First-principles data

Crystal, Symmetry, Case, Method, Remark, Static dielectric constant, measured
Li2Ta2SeS3, P3m1, "+1.5% uniaxial strain along [1-100], other dimensions held", PBEsol, -, 14.9, -
silver copper tantalum telluride (Ag2CuTaTe4), "P-42m, tetragonal", -, r²SCAN, -, 7.5, -
indium gallium aluminum arsenide (InGaAl3As5), "Imm2, orthorhombic", -, PBEsol, doubtful, 13.7, -
rubidium lithium bromide (RbLiBr2), "Immm, orthorhombic", under 3 GPa, PBEsol, -, 5.8, -
Al2Ga2P3As, "Fmm2, orthorhombic", -, r²SCAN, -, 10.8, -
rubidium yttrium scandium sulfide (Rb2YScS4), "P2/m, monoclinic", -, PBEsol, -, 13.9, -
argutite (germanium(IV) oxide), -, +1% uniaxial strain parallel to [110], r²SCAN, -, 13.3, "unstrained GeO2 (P42/mnm): static permittivity = 14.5 (single crystal, in the basal plane, infrared reflectance)"
La3NOSe2, "C2/m, monoclinic", -, PBEsol, -, 21.1, -
SrSiF, "R-3m, rhombohedral", -, PBEsol, doubtful, 14.3, -
Mg2SiGeSb4, "I-4, tetragonal", -, AM05, doubtful, 16.7, -
Zn3Mg2S4Se, "I-4m2, tetragonal", -, r2SCAN+D4, -, 7.7, -
strontium gallium antimonide (SrGaSb), "P3m1, trigonal", -, PBEsol, doubtful, 30.4, -